PET-OMat-S (machine-learned potential) gives HfSe (space group Cmcm) a volume per atom of 19.3 Å³/atom.
LDA gives full-Heusler TiFe2Ge (space group Fm-3m) a volume per atom of 11.4 Å³/atom.
HSE06 gives trigonal Rb3Cs3Cd6AsP5 (space group P31m, No. 157) a volume per atom of 32.1 Å³/atom.
PBEsol gives tetragonal Na2AlH5 (space group P4/mmm, No. 123) (+1.2% (110) biaxial strain) a volume per atom of 12.2 Å³/atom.
PBEsol gives tetragonal NiPtCu6 (space group P4/nmm, No. 129) a volume per atom of 11.7 Å³/atom.
SevenNet-0 (machine-learned potential) predicts that Mg4Pt2GaSn (space group P-6m2) (+1% uniaxial strain along [1-100]) has a volume per atom of 19.1 Å³/atom.
r2SCAN predicts that IrAg2Ni (space group I4/mmm) has a volume per atom of 14.9 Å³/atom.
r2SCAN predicts that Mg2HgZnSeTe3 (space group Pmm2) has a volume per atom of 31.1 Å³/atom.
r2SCAN+rVV10 predicts that LiNbO3-type MgTiO3 (space group R3c, No. 161) (-2% (0001) biaxial strain) has a volume per atom of 9.9 Å³/atom. In experiments on unstrained MgTiO3 (R-3), the volume is 10.25 Å³/atom (diffraction).
PBEsol predicts that Ba2HfTaO6 (space group P4/mmm) has a volume per atom of 13.9 Å³/atom.
SevenNet-l3i5 (machine-learned potential) gives cubic perovskite KNiF3 (+0.75% (001) biaxial strain) a volume per atom of 13.7 Å³/atom.
PBEsol predicts that triclinic ordered ZnTe0.25S0.25Se0.5 (space group P1, No. 1) has a volume per atom of 22.8 Å³/atom.
r2SCAN gives tetragonal ordered BaAu3Si0.5Ge0.5 (space group P4mm, No. 99) (at 6 GPa) a volume per atom of 21.6 Å³/atom.
r2SCAN+D3(BJ) predicts that Ti4AlN3 (space group P63/mmc) has a volume per atom of 11.1 Å³/atom. In experiments on it, the volume is 11.33 Å³/atom (diffraction).
r2SCAN predicts that Sr2Ir (space group I4/mcm) has a volume per atom of 30.2 Å³/atom.
PBEsol predicts that AgCd5 (space group I4/mcm) has a volume per atom of 21.2 Å³/atom.
r2SCAN+D3(BJ) predicts that ZrTe5 (space group Cmcm) (+0.75% uniaxial strain along [001]) has a volume per atom of 33.9 Å³/atom.
HSE06 predicts that BaGd2Te3 (space group C2/m) has a volume per atom of 33.6 Å³/atom.
rVV10 predicts that triclinic C2H5AsO2 (space group P1, No. 1) (at 4 GPa) has a volume per atom of 9.1 Å³/atom.
SevenNet-0 (machine-learned potential) gives tetragonal LuAsSb (space group P4/nmm, No. 129) a volume per atom of 23.7 Å³/atom.
PBEsol gives tetragonal Fe8Ag (space group I4/mmm, No. 139) a volume per atom of 12.0 Å³/atom.
r2SCAN+SOC gives hexagonal La3RuGa2Zn3 (space group P-62m, No. 189) a volume per atom of 22.0 Å³/atom.
LDA gives orthorhombic In2CuTiS4 (space group Amm2, No. 38) a volume per atom of 22.3 Å³/atom.
PBEsol predicts that orthorhombic MoAs (space group Cmcm, No. 63) has a volume per atom of 15.5 Å³/atom.
EAM (force field) gives orthorhombic CoMo11 (space group Immm, No. 71) a volume per atom of 15.4 Å³/atom.
r2SCAN gives orthorhombic ordered Cd0.6Hg0.4Se (space group Imm2, No. 44) a volume per atom of 29.2 Å³/atom.
MACE-MPA-0 (machine-learned potential) gives orthorhombic ordered Rb2K4Sb0.5As0.5Bi (space group Imm2, No. 44) (at 4 GPa) a volume per atom of 36.1 Å³/atom.
PBEsol predicts that rhombohedral CuInSi2O6 (space group R3, No. 146) (+0.5% (0001) biaxial strain) has a volume per atom of 9.9 Å³/atom.
PBEsol predicts that orthorhombic ordered Ge0.5Sn0.25Si0.25O2 (space group Pmmm, No. 47) (uniaxial strain ε = +1% along [001]) has a volume per atom of 9.8 Å³/atom.
r2SCAN gives orthorhombic Ti2Pt3 (space group Cmcm, No. 63) a volume per atom of 15.6 Å³/atom.
BEEF-vdW gives orthorhombic Au2Ag6Bi (space group Immm, No. 71) a volume per atom of 20.1 Å³/atom.
rVV10 gives monoclinic C8H4N2O2 (space group P21/c, No. 14) a volume per atom of 10.5 Å³/atom. In experiments on it, the volume is 10.21 Å³/atom (173 K, diffraction).